[TM] FePd₂Ni (I4/mmm, No. 139): net spin moment = 1.10 μB/atom
[DFT-PBEsol] UCo₂Ni₂Sn (Imm2, No. 44), ε_biax = +3.6% in the (100) plane, all other strains zero (remark: doubtful): net spin moment = 0.06 μB/atom
[WC] TiInF₆ (R-3, No. 148): net spin moment = 0.12 μB/atom
[HISS] Co₂Ni₂Cu₃ (Imm2, No. 44), at 8 GPa: net spin moment = 0.78 μB/atom
[PBEsol+SOC] Ti2FeNi9 (P4/mmm): net spin moment = 0.39 μB/atom
[DFT-r2SCAN] beta-Co₂P₂O₇: net spin moment = 0.55 μB/atom
[DFT-HSE06] SrPb3V2O8 (Amm2): net spin moment = 0.14 μB/atom
[DFT-HSE06] BaSrCrSnO₆ (F-43m, No. 216), (001)-plane biaxial strain: -3%: net spin moment = 0.20 μB/atom
[WC] inverse Heusler Fe₂CoGe, uniaxial strain ε = +2% along [001]: net spin moment = 1.25 μB/atom [experimental value: unstrained Fe2CoGe (F-43m): saturation moment per atom 1.25 μB (polycrystal, 5 K, SQUID magnetometry at 5 T)]
[DFT-PBEsol] TiNiCo₆ (P4/mmm, No. 123), P4/mmm ordered phase, 67% dissimilar pairs: net spin moment = 1.01 μB/atom
[DFT-PBEsol] MnCu₄In₃ (P3m1, No. 156), fixed AgCu₄In₃ cell: net spin moment = 0.49 μB/atom
[DFT (LDA)] Fe₃Zn (I4/mmm, No. 139): net spin moment = 1.67 μB/atom